DFT results

PBEsol+DMFT at 600 K with a fixed double counting, paramagnetic predicts that palladium thiophosphate (Pd3P2S8) (space group No. 164) (structure from r2SCAN with the rVV10 vdW correction) has a calculated band-gap energy of 1.6 eV. As measured, Pd3P2S8 (P-3m1) has an optical gap of 2.2 eV (approximate value).
HSEsol predicts that lead hafnium oxide (PbHfO3) (space group No. 55) has a calculated band-gap energy of 3.8 eV. When it is measured, the band gap is 3.4 eV (perovskite, optical measurement).
HSE06+D3 gives lithium metagermanate (Li2GeO3) (space group No. 36) a calculated band-gap energy of 5.8 eV. Measurements on it find an optical gap of 6.0 eV.
RPBE gives alpha-calcium difluoride a calculated band-gap energy of 7.2 eV. As measured, it has a band gap of 12.2 eV.
PBEsol gives Li2Mo2O5(SeO3)2 (space group No. 31) a calculated band-gap energy of 2.4 eV.
vdW-DF-cx predicts that cubic indium sesquioxide has a calculated band-gap energy of 1.1 eV. When it is measured, the optical gap is 3.71 eV (bixbyite).
an optimally tuned hybrid with spin-orbit coupling gives strontium gallium sulfide (SrGa2S4) (space group No. 70) (using the r²SCAN-relaxed structure) a calculated band-gap energy of 4.7 eV. Experimentally, it has a band gap of 4.4 eV (orthorhombic).
HSE06 predicts that h-terbium indate (using the r²SCAN-relaxed structure) (remark: 4f levels left out) has a calculated band-gap energy of 3.5 eV.
evGW0 gives orthorhombic dicalcium germanide (using the r²SCAN-relaxed structure) a calculated band-gap energy of 1.0 eV.
vdW-DF2 predicts that half-Heusler HfPtSn has a calculated band-gap energy of 0.8 eV.
HSE06, corrected for spin-orbit coupling gives niobium(V) iodide (NbI5) (space group No. 2) a calculated band-gap energy of 1.4 eV. Experimentally, NbI5 (phase not stated) has a band gap of 1.0 eV.
CAM-B3LYP predicts that Mn3Ta2O8 (space group No. 88) (lattice parameters and atomic positions from r2SCAN+U) has a calculated band-gap energy of 7.0 eV.
r²SCAN with spin-orbit coupling predicts that Ba2YGaTe5 (space group No. 36) (structure from r2SCAN with the rVV10 vdW correction) has a calculated band-gap energy of 0.5 eV. In experiments on it, the band gap is 1.08 eV (powder, diffuse reflectance).
HSE06, corrected for spin-orbit coupling predicts that Al2W3O12 (space group Pbcn) has a calculated band-gap energy of 6.2 eV.
LAK predicts that Li2In2SiS6 (space group No. 9) (using the r²SCAN-relaxed structure) has a calculated band-gap energy of 3.0 eV. In the lab, it shows a band gap of 3.61 eV (powder).
revTPSS predicts that corundum-type dititanium trioxide (space group No. 167) has a calculated band-gap energy of 0.0 eV. Experimentally, Ti2O3 (R-3c) has a band gap of 0.2 eV (corundum, 298 K).
LC-ωPBE predicts that FeO (space group Fm-3m) (on the r2SCAN+U structure) has a calculated band-gap energy of 8.1 eV.
G₀W₀@PBE gives double perovskite barium zinc tungstate (using the r²SCAN-relaxed structure) a calculated band-gap energy of 4.6 eV.
MS2 predicts that marcasite-type iron diselenide (space group No. 58) has a calculated band-gap energy of 1.2 eV. As measured, it has a band gap of 0.9 eV.
HSE06 gives SrHI3O9 (space group No. 14) (using the r²SCAN-relaxed structure) a calculated band-gap energy of 4.6 eV.
BLYP predicts that RuGa2 (space group No. 70) has a calculated band-gap energy of 0.1 eV. As measured, it has an optical gap of 0.85 eV (300 K, direct).
B3LYP gives RbY(TeO3)2 (space group No. 62) (using the r²SCAN-relaxed structure) a calculated band-gap energy of 4.7 eV.
LC-ωPBE predicts that Li2MoO3(TeO3) (space group P21/c) (on the r2SCAN structure) has a calculated band-gap energy of 9.5 eV.
mBJ gives Rb2Cu2TiS4 (space group No. 132) (using the r²SCAN-relaxed structure) a calculated band-gap energy of 1.9 eV. When it is measured, the optical gap is 2.19 eV (at an unstated temperature, from optical measurements).
HSE06+D3 predicts that Ba6Al4(B6O13)(B6O14)(BO3)2 (space group No. 2) has a calculated band-gap energy of 6.4 eV.
HSE06 gives CsErZnTe3 (space group No. 63) (structure from r2SCAN with the rVV10 vdW correction) (remark: 4f levels left out) a calculated band-gap energy of 2.1 eV. Experimentally, it has a band gap of 2.12 eV (approximate value).
HSE06 gives Sb5O7I (space group P21/c) (on the r2SCAN+rVV10 structure) a calculated band-gap energy of 3.5 eV. In experiments on Sb5O7I (P21/c), the optical gap is 3.3 eV (2MC, single crystal, 298 K, optical absorption edge).
an optimally tuned hybrid gives CsHoZnTe3 (space group No. 63) (structure from r2SCAN with the rVV10 vdW correction) (remark: 4f levels left out) a calculated band-gap energy of 2.6 eV. In the lab, CsHoZnTe3 (Cmcm) shows a band gap of 2.12 eV (orthorhombic, approximate).
PBE0 gives Sr3Cu2Sc2O5S2 (space group I4/mmm) a calculated band-gap energy of 3.8 eV. Experiment gives Sr3Cu2Sc2O5S2 (I4/mmm) a band gap of 3.11 eV (powder, diffuse reflectance).
r²SCAN+U, corrected for spin-orbit coupling predicts that triclinic cupric tungstate has a calculated band-gap energy of 2.1 eV. Experimentally, it has a band gap of 2.3 eV.
BEEF-vdW predicts that tetragonal BiOI (space group P4/nmm) has a calculated band-gap energy of 1.5 eV. Experimentally, it has a band gap of 1.7 eV (tetragonal).
LAK gives BaV2O5(SeO3) (space group No. 62) (using the r²SCAN-relaxed structure) a calculated band-gap energy of 2.2 eV. In experiments on it, the band gap is 2.13 eV (powder, UV-vis diffuse reflectance).